- CGeLaSiW2 (P4mm, tetragonal): HSE mean atomic volume 16.5 A^3/atom
- γ-MgH2 (Pbcn): GGA-PBEsol mean atomic volume 9.8 A^3/atom; vs observed: MgH2 (P42/mnm): volume 10.27 Å³/atom (diffraction)
- Ga2GeSnY3 (Cm, monoclinic): r²SCAN+SOC mean atomic volume 23.4 A^3/atom
- Bi2SnZn (Pmmn, orthorhombic): GGA-PBEsol mean atomic volume 26.5 A^3/atom